RPBE gives tetragonal ordered Ga₀.₅Al₀.₅Bi (space group #122) (remark: relaxed again to a volume 9% larger than its try's) a RPBE adsorption energy of N of 0.73 eV.
DFT (r2SCAN) gives a neutral Br vacancy in PtAsBr (space group P42/mmc) (Br-rich) an energy of formation of 1.43 eV.
DFT (r2SCAN) predicts that the (001) surface of Ca3Pd4As4 (space group Pmmm) has a workfunction of 2.79 eV.
In the lab, CaCu3Ti4O12 (Im-3) shows an ordered moment of 0.796 μB (for Cu, 2 K, four-circle neutron diffraction). DFT (r2SCAN) gives cubic calcium copper titanate (space group #204) a largest atomic magnetic moment of 0.64 Bohr magnetons, a net magnetization of 0.00 T and a ferromagnetic stabilization energy relative to the lowest competing magnetic order of -6 meV per magnetic atom.